At the r²SCAN level, vacancy-ordered double perovskite rubidium hexachloroplatinate [Fm-3m, cubic] shows an E_form of -1.48 eV/atom. As measured, it has a formation enthalpy of -1245.6 kJ/mol (298 K).
At the PBEsol level, ScZnSb [F-43m, cubic] (remark: without LO-TO splitting) shows a highest-frequency Γ mode without LO–TO splitting of 193 cm⁻¹.
At the MACE-MPA-0+D3(BJ) (machine-learned potential) level, ordered Mg0.5Zn0.5Te [P-4m2, tetragonal] (-1.5% (001) biaxial strain) shows a volume of 30.6 Å³ per atom.
At the PBE level, NiSb [P63/mmc] (on the lattice of NiAs) shows a D(E) averaged from about 0.2 eV below to about 0.2 eV above EF of 0.326 states/eV per atom, a mean Fermi speed of 8.845 10⁵ m/s and a largest atomic spin magnetic moment of 0.000 Bohr magnetons.
At the PBEsol on HSE06 bands + SOC level, ScAlN2 [P3m1] (-4.5% biaxial strain in the (0001) plane) shows a one-third of the trace of the electron mobility tensor at 300 K of 44.28 cm² V⁻¹ s⁻¹, an electron mobility at 300 K averaged over directions in the strained plane of 64.66 cm² V⁻¹ s⁻¹, a cross-plane electron mobility (normal to the strained plane, 300 K) of 3.539 cm² V⁻¹ s⁻¹, a directionally averaged hole mobility at 300 K of 35.64 cm² V⁻¹ s⁻¹, a mean in-plane hole mobility at 300 K (plane of strain) of 36.31 cm² V⁻¹ s⁻¹ and a μh (300 K, perpendicular to the strained plane) of 34.31 cm² V⁻¹ s⁻¹.
According to SCAN, hcp Y [P63/mmc] (at 4 GPa) has a D(E) averaged from about 0.2 eV below to about 0.2 eV above EF of 1.794 states/eV per atom and a mean Fermi speed of 2.834 10⁵ m/s.
According to PBEsol, InAl2BN4 [P-42m, tetragonal] (uniaxially strained by +2% along [001], zero transverse strain) has an average nearest-neighbour interatomic distance of 1.782 Å, a shortest B–neighbor distance in the first coordination shell of 1.662 Å and a longest B–neighbour distance in the first coordination sphere of 1.662 Å.
According to PBEsol, InGaN2 [R3m] (-0.5% uniaxial strain along [0001]) has a volume of 13.3 Å³ per atom.
At the PBEsol level, ScInAlN3 [P3m1, trigonal] (+1% uniaxial strain parallel to [0001]) shows an a of 3.114 Å, a unit-cell edge length c of 7.676 Å, a theoretical density of 5.895 g/cm³, an average nearest-neighbour interatomic distance of 2.173 Å, a shortest In–neighbor distance in the first coordination shell of 2.276 Å and a longest In–neighbour distance in the first coordination sphere of 2.310 Å.
At the LDA level, zinc blende boron arsenide (+1.2% (110) biaxial strain) shows a volume of 13.5 Å³ per atom. As measured, unstrained BAs (F-43m) has a volume of 13.63 Å³/atom (diffraction).
According to PBEsol, AuCu3-type YIn3 [Pm-3m] (-0.5% biaxial strain in the (001) plane) has a theoretical density of 7.614 g/cm³, an average nearest-neighbour interatomic distance of 3.212 Å, a shortest Y–neighbor distance in the first coordination shell of 3.212 Å, a longest Y–neighbour distance in the first coordination sphere of 3.225 Å and a relative change in the (001) interplanar spacing of 0.317 %.
At the PBEsol level, c-boron phosphide shows a volume of 11.5 Å³ per atom. Experimentally, BP (F-43m) has a volume of 11.68 Å³/atom (diffraction).